{"formula": "Ag1 Al1 Co1", "sg": "P3m1, no. 156", "case": "+2.4% biaxial strain parallel to (0001), zero out-of-plane strain", "xc": "r2SCAN meta-GGA", "magnetization M [μB per atom]": 0.53}
{"formula": "In3 Ni2", "sg": "P-3m1, no. 164", "xc": "DFT (PBE)", "DOS near EF (about ±0.2 eV) [states/eV per atom]": 0.369}
{"formula": "TaV2C3", "sg": "P-6m2", "case": "on the lattice of TaNb2C3", "xc": "DFT (PBEsol)", "DOS near EF (about ±0.4 eV) [states/eV per atom]": 0.655}
{"formula": "S2 Sn1", "sg": "Fd-3m, no. 227", "case": "+1.6% uniaxial strain parallel to [111]", "xc": "PET-OMat-S+D3(BJ) (machine-learned potential)", "energy difference ΔE with respect to the unstrained lattice [meV per atom]": 1.567, "σ_uniaxial (tensile > 0) [GPa]": 1.421}
{"formula": "4H-SiC", "sg": "P63mc", "case": "-1% biaxial strain in the (10-10) plane", "xc": "PET-MAD-S 1.6+D3(BJ) (machine-learned potential)", "cell volume per atom [Å3/atom]": 10.1, "experiment": "unstrained SiC (24-layer polytype, R3m): volume = 10.37 Å³/atom (diffraction)"}
{"formula": "In4 S1 Se3", "case": "2D form, strained +1.6% along both in-plane axes", "xc": "DFT (PBEsol)", "remark": "doubtful", "ionisation energy [eV]": 5.87}
{"formula": "Bi2 Sr1 V1", "sg": "I4/mmm, no. 139", "case": "biaxial ε∥ = -1%, (001) plane", "xc": "DFT (PBEsol)", "unit-cell edge length a [Å]": 4.500, "cell length c [Å]": 22.67, "ρ [g/cc]": 8.050, "nearest-neighbor distance averaged over all atoms [Å]": 3.062, "minimum first-shell coordination distance d_min of Bi [Å]": 2.807, "maximum first-shell bond length around bismuth [Å]": 3.480}
{"formula": "Cl1 Cs4 P1", "sg": "P-6m2, no. 187", "xc": "r2SCAN meta-GGA", "remark": "doubtful: it includes the strain energy of another functional's geometry", "formation energy per atom [eV/atom]": -0.87}